Calculated properties

- orthorhombic Fe₄Co₃Ni (space group Cmmm), under uniaxial strain of -0.75% in the [010] direction: DFT-PBE volume 11.5 Å³ per atom
- orthorhombic HfTa₂ZrSi₄ (space group Pmm2): SevenNet-l3i5 (machine-learned potential) (remark: doubtful: it relaxed to a cell whose proportions differ from the given one's by over 8%) volume 17.9 Å³ per atom
- Al2O3 (space group R-3): RPBE calculated band gap 5.52 eV; vs experiment: Al2O3 (phase not stated): band gap 8.85 eV (perpendicular orientation)
- HfSSe, 2D sheet: DFT (LDA) hole mass (harmonic mean over directions) 0.176 m_e
- phenacite-type germanium nitride: DFT-r2SCAN electron effective mass 0.25 electron masses
- TiC (space group P3m1): GFN1-xTB (tight binding) volume 11.1 Å³ per atom; vs experiment: TiC (Fm-3m): volume 10.13 Å³/atom (diffraction)
- TaMoS₄, 2D sheet: DFT-PBEsol mean distance to the nearest neighbour 2.415 Å, height between the outermost atoms 3.116 Å, lattice constant a 3.233 Å, lattice constant b 5.606 Å, mean distance from the Ta site to its 6 nearest neighbours 2.441 Å
- TaVN2 (space group P-6m2): PET-OMAD-S (machine-learned potential) lowest optical phonon at the zone centre (negative if imaginary) 213.5 cm⁻¹
- trigonal VMo₃N₄ (space group P-3m1), +2% equibiaxial strain in (0001): PET-OMat-S (machine-learned potential) energy relative to the unstrained cell 15.94 meV/atom, mean in-plane stress, positive in tension 12.58 GPa
- tetragonal LiMg₆AlO₈ (space group P4/mmm): DFT-PBE formation energy -2.68 eV per atom
- In2AlAs3 (space group Pm), +1.2% uniaxial strain along [100]: HSE06@PBE calculated smallest direct gap 0.899 eV
- Ti4Co7Ge3Si3 (space group R3m), at 2 GPa: vdW-DF-cx density of states within about 0.4 eV of the Fermi level 0.723 states/eV per atom
- monoclinic LaLi₂InO₄ (space group C2/m), at a pressure of 10 GPa: PBE0@PBE calculated smallest direct gap 5.316 eV
- monoclinic SrGa₂As₂ (space group P2₁/c): PET-OMat-S (machine-learned potential) lowest optical phonon at the zone centre (negative if imaginary) 42.54 cm⁻¹
- orthorhombic HfZrTi₂Se₈ (space group C222), -2.25% equibiaxial strain in (010): TPSS calculated band gap 0.00 eV
- monoclinic BeMnSbCl (space group Cm): rev-vdW-DF2 calculated band gap 0.00 eV